Within AM05, Zr2CN (#12) ((001) in-plane biaxial strain of +3.6%, no out-of-plane cell relaxation) is found to have a near-Fermi-level density of states (DOS, window half-width ≈ 0.2 eV) of 0.274 states/eV per atom, a strain energy of 56.40 meV atom⁻¹ and an avg. in-plane stress (+ = tension) of 18.57 GPa.
Within DFT-PBE, Ba2BiVO6 (#123) (remark: doubtful: it includes the strain energy of another functional's geometry) is found to have a formation energy of -2.24 eV per atom.
Within PET-MAD-S 1.6+D3(BJ) (machine-learned potential), Zn2SeTe (#160) is found to have a lowest optical-branch frequency at the BZ center (negative for an imaginary mode) of 51.63 cm^-1.
Al4SbAs3 (#215) was studied in LDA+SOC, where its electron effective mass m* equals 0.15 m0.
Li2ZrTeO6 (R3) was studied in DFT (LDA), where its formation energy equals -2.48 eV per atom.
Within DFT-r2SCAN, Ge3Si8C (#8) is found to have a near-Fermi-level density of states (DOS, window half-width ≈ 0.4 eV) of 0.053 states/eV per atom.
AuCuSn2 (#164) was studied in PET-OMAD-S (machine-learned potential) (remark: without LO-TO splitting), where its top zone-centre optical mode equals 209 cm^-1.
HfZr3O8 (C222) was studied in LDA+U, where its electron effective mass m* equals 0.61 m0.
Rb2NaInF6 (#225) was studied in DFT-r2SCAN (remark: doubtful), where its direction-averaged hole mass mh (harmonic mean) equals 3.269 m0.
RuCo2NiSi8 (#10) (under biaxial strain of -1.2% in the (100) plane) was studied in SevenNet-l3i5 (machine-learned potential), where its strain energy equals 1.848 meV atom⁻¹ and its avg. in-plane stress (+ = tension) equals -1.777 GPa.
NaMn2InTe4 (#121) was studied in DFT-PBE, where its magnetic moment per atom equals 0.00 μ_B/atom.
WC-type vanadium mononitride was studied in GFN1-xTB (tight binding), where its average volume per atom equals 7.8 Å3/atom. Measurements on VN (Fm-3m) find a volume of 8.79 Å³/atom (diffraction).
Within DFT-PBE, AgAlTi2O6 (P4/mmm) is found to have a length of lattice vector a of 3.860 Å, a lattice parameter c of 7.570 Å, a ρ_calc of 4.808 g/cm3 and a nearest-neighbor distance averaged over all atoms of 2.042 Å.
Ni3Ag3Al2 (#25) was studied in DFT (LDA), where its average volume per atom equals 13.2 Å3/atom.
Ga7YP8 (#156) was studied in DFT-PBEsol, where its ρ_calc equals 4.041 g/cm3, its nearest-neighbor distance averaged over all atoms equals 2.379 Å, its length of lattice vector a equals 3.872 Å, its lattice parameter c equals 26.10 Å and its average nearest-neighbor distance at the 4-coordinate Y site equals 2.635 Å.
Sn5O6 (#14) was studied in HSE06@PBE, where its computed band gap equals 2.41 eV.
Within DFT-r2SCAN, CdMg3O4 (#115) is found to have an electron effective mass m* of 0.36 m0.
Within WC, CrMoN2 (#9) (remark: doubtful) is found to have a computed band gap of 0.00 eV.
Within vdW-DF-cx, PtCu3 (Pm-3m) is found to have a lowest optical-branch frequency at the BZ center (negative for an imaginary mode) of 140.8 cm^-1.
Within DFT-r2SCAN, Li2Ta2O3Te3 (#146) is found to have a near-Fermi-level density of states (DOS, window half-width ≈ 0.2 eV) of 0.398 states/eV per atom.
CsCl-type ScRu (under an applied pressure of 16 GPa) was studied in DFT-PBE, where its average volume per atom equals 15.1 Å3/atom. As measured, ScRu (Pm-3m) at ambient pressure has a volume of 16.43 Å³/atom (diffraction).
Within optB86b-vdW, KCo2In9 (#191) (under an applied pressure of 2 GPa) is found to have a near-Fermi-level density of states (DOS, window half-width ≈ 0.4 eV) of 0.348 states/eV per atom.
half-Heusler IrMnSb was studied in DFT-PBEsol, where its near-Fermi-level density of states (DOS, window half-width ≈ 0.2 eV) equals 0.433 states/eV per atom, its Fermi-surface average of vF equals 4.287 10⁵ m/s, its DOS spin polarization near EF equals 66.36 %, its polycrystalline shear modulus in the Voigt-Reuss-Hill approximation equals 44.96 GPa, its E_Hill equals 123.2 GPa and its elastic constant C11 equals 208.2 GPa.
Within DFT-PBEsol, HfNb2CN2 (#156) is found to have a near-Fermi-level density of states (DOS, window half-width ≈ 0.2 eV) of 0.394 states/eV per atom.